Benchmark for RbIn(SeO3)2 (Pnma)

### Volume
| source | value | notes |
|---|---|---|
| r²SCAN | 17.13 Å³/atom | calculated |
| measured | 16.77 Å³/atom | 200 K, diffraction |